DFT results

r2SCAN gives orthorhombic Mn2B (Fddd) a B0 of 221 GPa.
r2SCAN predicts that MnCoAl2 (I4/mmm) has a B0 of 140 GPa.
r2SCAN gives RbSbF6 (R-3) a B0 of 18 GPa.
r2SCAN gives B2 TiOs (Pm-3m) a B0 of 264 GPa.
r2SCAN gives Li2CaI4 (C2/m) a B0 of 13 GPa.
r2SCAN+rVV10 predicts that K2WSe4 (Pnma) has a B0 of 19 GPa.
r2SCAN gives AuScS2 (R-3m) a B0 of 71 GPa.
r2SCAN gives Fe3SnGe2 (P6/mmm) a B0 of 116 GPa.
r2SCAN predicts that Mn2Fe3Ga3 (Pmmm) has a B0 of 114 GPa.
r2SCAN gives CaLaC (C2/m) a B0 of 23 GPa.
r2SCAN predicts that CaMg (Pm-3m) has a B0 of 27 GPa.
r2SCAN gives YB6 (Pm-3m) a B0 of 180 GPa. In the lab, it shows a bulk modulus of 165.9 GPa (cubic CaB6-type, 300 K, synchrotron X-ray diffraction in diamond anvil cell).
r2SCAN+rVV10 gives sulvanite-type Cu3NbTe4 a B0 of 38 GPa.
r2SCAN predicts that skutterudite Co2Sn3Se3 has a B0 of 91 GPa.
r2SCAN gives BeB12C2 (R-3m) (no spin) a B0 of 228 GPa.
PBEsol predicts that Th3SiBi2 (P-3m1) has a B0 of 83 GPa.
r2SCAN+rVV10 predicts that CuGa3As2Se2 (P-4m2) has a B0 of 74 GPa.
r2SCAN+rVV10 predicts that BPS4 (I222) has a B0 of 20 GPa.
r2SCAN predicts that Pr2SiP (Cmcm) has a B0 of 77 GPa.
r2SCAN predicts that Hf3GaC2 (P6_3/mmc) has a B0 of 170 GPa.
r2SCAN gives Fe5Ge (P-3m1) a B0 of 165 GPa.
r2SCAN+rVV10 predicts that NaInO2 (R-3m) has a B0 of 109 GPa.
PBEsol gives Ti2CdC MAX phase a B0 of 127 GPa.
r2SCAN predicts that PbPr2Ge2S8 (Cc) has a B0 of 42 GPa.